According to r²SCAN, NbPS (space group Immm) has a volume of 16.4 Å³ per atom. Measurements on it find a volume of 16.08 Å³/atom (diffraction). At the r²SCAN level, TlLu17Ga18O54 (space group P3m1) shows a volume of 11.9 Å³ per atom.